Computed values

| Crystal | Space group | Case | Method | Remark | top zone-centre optical mode [cm-1] | observed |
|---|---|---|---|---|---|---|
| AlInN$_{2}$ | P-4m2, #115 | on the lattice of ScInN2 | GGA-PBEsol | without LO-TO splitting | 509 | - |
| Sn$_{2}$N$_{2}$S | P6$_{3}$/mmc, #194 | - | PET-OMAD-S (machine-learned potential) | without LO-TO splitting | 568 | - |
| galena (PbS) | Fm-3m | +1.5% biaxial strain in the (001) plane, other dimensions held | GGA-PBE | without LO-TO splitting | 45 | unstrained PbS (Fm-3m): highest zone-centre phonon = 65 cm⁻¹ (at 300 K) |
| ZrTi3Si4 | Pm | - | PET-OMat-S (machine-learned potential) | without LO-TO splitting | 427 | - |
| In$_{2}$Ga$_{2}$SeTe$_{3}$ | Fmm2, #42 | +1.2% biaxial strain in the (001) plane | PET-OMAD-S (machine-learned potential) | without LO-TO splitting | 232 | - |
| Pb$_{2}$SeTe | R3m, #160 | on the lattice of Hg2SeTe | GGA-PBE | without LO-TO splitting | 134 | - |
| Ti4ZnGeC2 | P-6m2 | - | PET-MAD-S 1.6 (machine-learned potential) | without LO-TO splitting | 638 | - |
| CsCl-type MgRh | Pm-3m, #221 | - | r2SCAN meta-GGA | without LO-TO splitting | 286 | - |
| dimagnesium plumbide | Fm-3m, #225 | - | GGA-PBEsol | without LO-TO splitting | 205 | - |
| AgWO$_{3}$ | Pm-3m, #221 | - | PET-MAD-S 1.6 (machine-learned potential) | without LO-TO splitting | 622 | - |
| CsCl-type cobalt monoaluminide | - | +3% uniaxial strain along [111] | SevenNet-0 (machine-learned potential) | without LO-TO splitting | 252 | - |
| rock salt caesium chloride | - | - | GGA-PBEsol | without LO-TO splitting | 98 | CsCl (Pm-3m): highest zone-centre phonon = 101 cm⁻¹ (film, far-infrared transmission) |
| Li2BiSbTe4 | Pmma | - | SevenNet-l3i5 (machine-learned potential) | without LO-TO splitting | 206 | - |
| manganese diboride | P6/mmm, #191 | - | GGA-PBE | not the ground state; without LO-TO splitting | 851 | - |
| boron nitride | P6$_{3}$/mmc, #194 | +2% biaxial strain in the (0001) plane | vdW-DF-cx | without LO-TO splitting | 1242 | unstrained BN (hexagonal, AA' stacking, P63/mmc): highest zone-centre phonon = 1366 cm⁻¹ (Raman spectroscopy) |
| GeSiO$_{4}$ | Cmmm, #65 | +1% uniaxial strain along [010] | optB88-vdW | without LO-TO splitting | 842 | - |
| CuInSe2 | P-4m2 | at 2 GPa | vdW-DF2 | without LO-TO splitting | 189 | CuInSe2 (I-42d) at ambient pressure: highest zone-centre phonon = 212 cm⁻¹ (unpolarised far-infrared reflectivity) |
| magnesium germanium nitride | R3m, #160 | - | MACE-MPA-0 (machine-learned potential) | without LO-TO splitting | 783 | - |
| BaCa$_{2}$PbO | P4/mmm, #123 | - | SevenNet-0 (machine-learned potential) | without LO-TO splitting | 260 | - |
| InAlO$_{3}$ | R-3c, #167 | - | SevenNet-l3i5 (machine-learned potential) | without LO-TO splitting | 697 | - |
| zinc tin trioxide | R3c, #161 | +2% biaxial strain in the (0001) plane | GGA-PBE | without LO-TO splitting | 616 | - |
| PbGe | F-43m, #216 | on the lattice of SnGe | PET-MAD-S 1.6 (machine-learned potential) | without LO-TO splitting | 218 | - |
| 1T-hafnium(IV) selenide | - | - | optB88-vdW | without LO-TO splitting | 211 | - |
| TaCoGe2Si2 | R3m | - | MACE-MPA-0 (machine-learned potential) | without LO-TO splitting | 409 | - |
| Rb$_{2}$InScSe$_{4}$ | I-42m, #121 | - | GGA-PBEsol | without LO-TO splitting | 269 | - |
| Al$_{2}$PSb | R3m, #160 | -1% biaxial strain in the (0001) plane | GGA-PBE | without LO-TO splitting | 408 | - |
| MoCrO$_{5}$S | Pm, #6 | -0.5% biaxial strain in the (001) plane | PBE+D3(BJ) | without LO-TO splitting | 1008 | - |
| Rb$_{2}$CaH$_{4}$ | I4/mmm, #139 | -1% biaxial strain in the (110) plane | WC | without LO-TO splitting | 1181 | - |
| Hf$_{3}$Ti$_{3}$C$_{4}$ | P3m1, #156 | - | MACE-MPA-0 (machine-learned potential) | without LO-TO splitting | 603 | - |
| SnSi$_{3}$C$_{4}$ | P-43m, #215 | +1.6% uniaxial strain along [111], other dimensions held | r2SCAN meta-GGA | without LO-TO splitting | 795 | - |
| ScGaBiAlO6 | R3 | - | r2SCAN meta-GGA | without LO-TO splitting | 709 | - |
| Ge3C | P3m1 | - | GFN1-xTB (tight binding) | without LO-TO splitting | 674 | - |